Simulation summary

cubic Hf3N4
functional: HSE06@PBE
calculated band gap: 2.14 eV
expt.: band gap 1.8 eV (at an unstated temperature, by x-ray absorption and emission)

Nb3Sc (P2/m), -2% uniaxial strain along [100]
functional: DFT-PBEsol
calculated band gap: 0.00 eV

SiO2 (Cc)
functional: HSE06@PBE
calculated band gap: 7.53 eV
expt.: SiO2 (phase not stated): band gap 9.0 eV (indirect)

GaLiCl4 (C2/m), -1.5% uniaxial strain along [010]
functional: PBE+D3(BJ)
calculated band gap: 3.22 eV

ZrPbO3 (Cmcm)
functional: DFT-PBEsol
calculated band gap: 2.03 eV

wurtzite ZnO (P63mc)
functional: PBE0@PBE
calculated band gap: 3.27 eV
expt.: band gap 3.37 eV (wurtzite, bulk)

K6ZnS4 (P63mc), +0.75% uniaxial strain along [11-20]
functional: HSE06@PBE
calculated band gap: 3.03 eV

AlBN2 (P3m1), at 8 GPa
functional: HSE06@PBE
calculated band gap: 5.49 eV

ZnMg2O3 (I4/mmm)
functional: PBE0@PBE
calculated band gap: 5.05 eV

Sr2TiGeO6 (Fm-3m), on the lattice of Sr2ZrGeO6
functional: B3LYP
calculated band gap: 4.28 eV

rutile ZnF2
functional: PBEsol0
calculated band gap: 6.62 eV
expt.: band gap 7.0 eV

ordered In0.8Al0.2As0.2Sb0.8 (R3m)
functional: vdW-DF-cx
calculated band gap: 0.00 eV

spinel Sn3N4 (Fd-3m)
functional: DFT-PBEsol
calculated band gap: 0.54 eV
expt.: band gap 1.55 eV (γ, spinel)

Si7C3 (Imm2)
functional: DFT (LDA)
calculated band gap: 0.00 eV

FeSi-type RuSi (P213)
functional: hybrid DFT (HSE06)
remark: doubtful: the step to a band edge, which was taken from another method's bands, may not hold here
calculated band gap: 0.77 eV
expt.: band gap 0.31 eV (activated resistivity)

Y2PTe2S (P-3m1), at 2 GPa
functional: DFT (r2SCAN)
calculated band gap: 0.00 eV

GeSb2Se2Te2, two-dimensional crystal
functional: DFT (LDA)
calculated band gap: 0.18 eV

WSSe (P-3m1), +1.2% uniaxial strain along [1-100]
functional: PBE0
calculated band gap: 1.91 eV
expt.: WSSe (P3m1): optical gap 1.84 eV (film, 1 layer, photoluminescence band centre)

AsB3 (Cm)
functional: HSE03
calculated band gap: 0.00 eV

MgGeN2 (P3m1), +1.5% uniaxial strain along [0001]
functional: DFT (r2SCAN)
calculated band gap: 0.59 eV
expt.: MgGeN2 (Pna21): band gap 4.28 eV (film, optical transmittance)

ordered HfSn0.5Ge0.5O4 (Cmmm), +1.5% biaxial strain in the (010) plane
functional: rev-vdW-DF2
calculated band gap: 1.69 eV

RuScGe (P-62m), -1.2% biaxial strain in the (0001) plane
functional: DFT (r2SCAN)
calculated band gap: 0.00 eV

ZrSSe, sheet
functional: DFT (r2SCAN)
calculated band gap: 0.92 eV

ScIn3N4 (Pm-3m)
functional: PW91
calculated band gap: 0.00 eV